DFT results

Mo₂O₂ICl₇ (space group P1, triclinic), 1 GPa by r2SCAN+rVV10 → average electron effective mass 1.37 m0
C₁₈H₁₈Cl₂N₂O₂ (space group P-1, triclinic), biaxial ε∥ = -2%, (010) plane by r2SCAN+rVV10 → average electron effective mass 3.25 m0
CuInSi₂O₆ (space group R3, rhombohedral) by TM → average electron effective mass 0.35 m0
Ge₄SSe₂Te (space group R3m, rhombohedral) by DFT (LDA) (remark: doubtful: it relaxed to a cell whose proportions differ from the given one's by over 8%) → average electron effective mass 0.11 m0
CSe₂ (space group Pbcn, orthorhombic) by r2SCAN+D3(BJ) (remark: doubtful) → average electron effective mass 1.11 m0
Pb₃Mg₂S₄Se (space group R3m, rhombohedral) by SCAN → average electron effective mass 0.35 m0
sodium lithium zinc sulfide (NaLiZnS₂) (space group P3m1, trigonal), biaxial ε∥ = +1.5%, (0001) plane by rSCAN → average electron effective mass 0.23 m0
Ba₂SiO₄ (space group P2₁/m, monoclinic), biaxial ε∥ = -3.6%, (100) plane by DFT-HSE06 → average electron effective mass 0.46 m0
barium zinc sulfide (Ba₂ZnS₃) (space group Pnma, orthorhombic) by DFT-r2SCAN → average electron effective mass 0.57 m0
tausonite (SrTiO₃), strained +3% in shear between [001] and [110] by DFT-HSE06 → average electron effective mass 0.58 m0 [expt.: SrTiO3 (Pm-3m): electron mass = 1.5 mₑ (a cyclotron mass, at a low temperature, by quantum oscillations, on electron-doped single crystals)]
Rb₂SeCl₄Br₂ (space group I4/mmm, tetragonal), at the lattice parameters of Rb₂SCl₄Br₂ by DFT-HSE06 → average electron effective mass 0.49 m0
Ga₃SbSe₂Te₄ (space group Pm, monoclinic) by rSCAN → average electron effective mass 0.39 m0
lead zinc telluride (PbZnTe₂) (space group R3m, rhombohedral), +2% biaxial (0001) strain at constant perpendicular cell length by rSCAN → average electron effective mass 0.17 m0
W₂Mo₂Se₃Te₅ (space group P3m1, trigonal) by rSCAN (remark: doubtful) → average electron effective mass 0.84 m0
C2N4O4Se3 (space group C2/c) by HSE06+D3(BJ) → average electron effective mass 2.00 m0
ScSbSe₃, free-standing 2D crystal, biaxial in-plane strain ε = +1.6% by LAK → average electron effective mass 0.43 m0
cesium lithium rhodium fluoride (Cs₂LiRhF₆) (space group Fm-3m, cubic) by DFT (LDA) → average electron effective mass 2.50 m0
C₄H₁₀N₂O₄ (space group Pccn, orthorhombic) by rVV10 → average electron effective mass 3.31 m0
SrPbCl6 (space group R-3m) by DFT (LDA) → average electron effective mass 0.30 m0
Tl₃SeO₃F₃ (space group R3m, rhombohedral) by DFT-PBEsol → average electron effective mass 0.42 m0
platinum fluoride (PtF₄) (space group I4₁md, tetragonal), uniaxial strain ε = +0.75% along [110] by DFT-PBEsol (remark: doubtful: the cell may not be fully relaxed) → average electron effective mass 3.90 m0
Pb₂AuO₂I (space group R-3m, rhombohedral) by LAK → average electron effective mass 0.49 m0
potassium iridium selenide (KIrSe₂) (space group R-3m, rhombohedral), at the lattice parameters of KIrS₂ by LMBJ → average electron effective mass 0.40 m0
Ga₄Ge₄Te₃S (space group Pm, monoclinic) by r2SCAN+D3(BJ) → average electron effective mass 0.16 m0
SiSe₂ (space group I-42d, tetragonal), 6 GPa by DFT-PBEsol → average electron effective mass 0.34 m0
scheelite-type LaAsO₄ by DFT-HSE06 → average electron effective mass 0.50 m0
CaLaPTe (space group R3m, rhombohedral) by SG4 → average electron effective mass 0.34 m0
pyrite-type PtN₂, biaxial ε∥ = -1.5%, (111) plane by DFT-PBEsol → average electron effective mass 0.74 m0
CsLiTeSe (space group P3m1, trigonal) by DFT-HSE06 → average electron effective mass 0.38 m0
GeSiO₄ (space group Fdd2, orthorhombic) by GLLB-SC → average electron effective mass 0.55 m0
MgHgS2 (space group P21/m) by DFT-HSE06 → average electron effective mass 0.24 m0
KLa2NbO6 (space group C2/m) by DFT-PBEsol → average electron effective mass 2.40 m0